Computed values

Crystal & Space group & Functional & V/N [Å³/atom] & observed \\
\hline
MgO (magnesium oxide) & P4/mmm, tetragonal & r2SCAN+rVV10 & 15.3 & MgO (Fm-3m): volume = 9.35 Å³/atom (300 K, diffraction) \\
CoIrPrP$_2$ & P3$_2$21, trigonal & DFT (PBE) & 17.2 & - \\